First-principles data

CoPd in Pmmn, No. 59, +1.5% biaxial strain parallel to (010) by PBEsol => near-Fermi-level density of states (DOS, window half-width ≈ 0.2 eV) 1.111 states/eV per atom, DOS spin polarization near E_F -76.06 %, maximum local spin moment 1.854 μ_B, E_strain 2.060 meV per atom, half-trace of the in-plane stress tensor (compression negative) 1.786 GPa; vs measured: unstrained CoPd (alloy, Fm-3m): ordered moment 2 μB (for Co, neutron diffuse scattering)
Mg2CuCd in Fm-3m, on the lattice of Mg2AuCd by LDA => near-Fermi-level density of states (DOS, window half-width ≈ 0.2 eV) 0.291 states/eV per atom, average band velocity magnitude at E_F 12.12 10⁵ m/s
Ge₉C in Imm2, No. 44 by PBE+rVV10L (remark: doubtful) => near-Fermi-level density of states (DOS, window half-width ≈ 0.2 eV) 0.057 states/eV per atom
SnGe in F-43m, +1.5% shear strain between [110] and [001] by optB88-vdW => near-Fermi-level density of states (DOS, window half-width ≈ 0.2 eV) 0.068 states/eV per atom, E_strain 0.611 meV per atom, shear stress τ 0.451 GPa
Al in Fm3̄m, No. 225 by r²SCAN => near-Fermi-level density of states (DOS, window half-width ≈ 0.2 eV) 0.366 states/eV per atom, average band velocity magnitude at E_F 14.91 10⁵ m/s, Voigt–Reuss–Hill shear modulus 40.92 GPa, Young's modulus E in the Hill approximation 107.1 GPa, C11 140.9 GPa, C12 69.41 GPa; vs measured: shear modulus 26.2 GPa (high purity, annealed), Young's modulus 70 GPa (fcc), C11 108.2 GPa (fcc), C12 61 GPa (fcc, single crystal)
WN in P6₃mc, No. 186 by optB88-vdW => near-Fermi-level density of states (DOS, window half-width ≈ 0.2 eV) 0.668 states/eV per atom, average band velocity magnitude at E_F 3.997 10⁵ m/s
rocksalt ScS by PBE => near-Fermi-level density of states (DOS, window half-width ≈ 0.2 eV) 0.544 states/eV per atom, average band velocity magnitude at E_F 7.107 10⁵ m/s
Ta₂SiS₂ in R3̄m, No. 166, -1% biaxial strain parallel to (0001) by PBE => near-Fermi-level density of states (DOS, window half-width ≈ 0.2 eV) 0.368 states/eV per atom